Calculated properties

Task: estimate the PBE result for Hf2TiSi3 (P-3m1, trigonal).
Answer: volume 18 Å³ per atom

Measurements on TiRu (Pm-3m) find a volume of 14.42 Å³/atom (diffraction).
Q: What does PBEsol give for B2 TiRu (Pm-3m, cubic)?
A: The volume is 14 Å³ per atom.

Experiment gives NaH (Fm-3m) a volume of 14.53 Å³/atom (diffraction).
Q: What does PBE give for sodium hydride (Fm-3m, cubic)?
A: The volume is 14 Å³ per atom.

Experimentally, PdSb (P63/mmc) has a volume of 20.10 Å³/atom (diffraction).
Q: What does r²SCAN give for sudburyite (palladium antimonide) (P63/mmc, hexagonal)?
A: The volume is 21 Å³ per atom.